Calculated properties

Compound  Space group  Case  expt.  Method  Result
orthorhombic Ba3ZrTi2O9  Amm2, No. 38  under 12 GPa  -  r2SCAN  lattice constant a 4.006 Å; lattice constant b 5.626 Å; lattice constant c 16.88 Å; density 6.486 g/cm³; mean distance to the nearest neighbour 2.119 Å; shortest distance from Zr to its first shell of neighbours 2.003 Å
tetragonal MgTiGa2  P4/mmm, No. 123  -  -  r2SCAN  bulk modulus 94 GPa
rhombohedral LaFeO3  R-3c, No. 167  -2% axial strain in the [11-20] direction  LaFeO3 (Pnma): ordered moment = 4.4 μB (for Fe, at 110 K, by neutron diffraction, on a polycrystal)  LDA  density of states within about 0.2 eV of the Fermi level 0.472 states/eV per atom; spin polarisation near the Fermi level -49.45 %; largest spin moment on one atom 3.459 μB
TiVSi  P4/nmm  -  -  SevenNet-0 (machine-learned potential)  formation energy -0.69 eV/atom